DFT results

MoPt2-type VNi2, biaxial ε∥ = +2.4%, (001) plane / r2SCAN / atomic volume: 11 A^3/atom [experimental value: unstrained VNi2 (Immm): volume = 11.57 Å³/atom (diffraction)]
Ba5YN6 (C2/m) / PBEsol / atomic volume: 20 A^3/atom
Pd4AgAu2 (C2), ordered variant in C2 / PBEsol / atomic volume: 15 A^3/atom
VNbCN (C2/m), at 9 GPa / r2SCAN / atomic volume: 10 A^3/atom
Zr3InN2 (P63/mmc), at 4 GPa / PET-OMAD-S (machine-learned potential) / atomic volume: 15 A^3/atom
PbSnMgTe3 (Imm2), biaxial ε∥ = +3%, (100) plane / PBEsol / atomic volume: 31 A^3/atom
CuNi4Al5 (P3m1), at 2 GPa / r2SCAN / atomic volume: 13 A^3/atom
EuHCl (europium hydride chloride) (P4/nmm), [110] axis strained uniaxially by +1% / PBEsol / atomic volume: 17 A^3/atom
Nb4Ag (I4/m) / r2SCAN+SOC / atomic volume: 18 A^3/atom
VGaO2 (R-3m) / PBEsol / atomic volume: 11 A^3/atom
VCuAl (P4/nmm), biaxial ε∥ = -0.5%, (100) plane / r2SCAN / atomic volume: 13 A^3/atom
Nb2WS2Se4 (P3m1) / GFN1-xTB (tight binding) / atomic volume: 18 A^3/atom
MoWCoAl6 (P2) / EAM (force field) / atomic volume: 17 A^3/atom
Sr4Au3Sb (I4/mmm), biaxial ε∥ = -2%, (001) plane / r2SCAN / atomic volume: 28 A^3/atom
Al2SSe2 (I4_1md), at 2 GPa / TM / atomic volume: 25 A^3/atom
In2Se (Pn-3m) / WC / atomic volume: 48 A^3/atom
Ca2UP2O10 (C2/m) / r2SCAN / atomic volume: 13 A^3/atom
MnSi2 (manganese disilicide) (Fm-3m) / OFR2 / atomic volume: 14 A^3/atom
HgGa4As4S (R3m), biaxial ε∥ = -1.2%, (10-10) plane / PET-OMat-S (machine-learned potential) / atomic volume: 24 A^3/atom
AgGaTe2 (Amm2) / PBEsol / atomic volume: 30 A^3/atom [experimental value: AgGaTe2 (I-42d): volume = 29.51 Å³/atom (diffraction)]
TlKS (Pnma) / PBEsol / atomic volume: 29 A^3/atom
CdSnTe2 (P4/mmm) / GAM / atomic volume: 34 A^3/atom
InSbSe2 (R-3m) / revPBE0 / atomic volume: 28 A^3/atom
Ga4Al4Se7S (P3m1) / r2SCAN+D3(BJ) / atomic volume: 24 A^3/atom